DFT results

1. CeRh3 (Pm-3m): PBE0 mean atomic volume 16.1 Å³ per atom; vs experimental value: volume 16.28 Å³/atom (diffraction)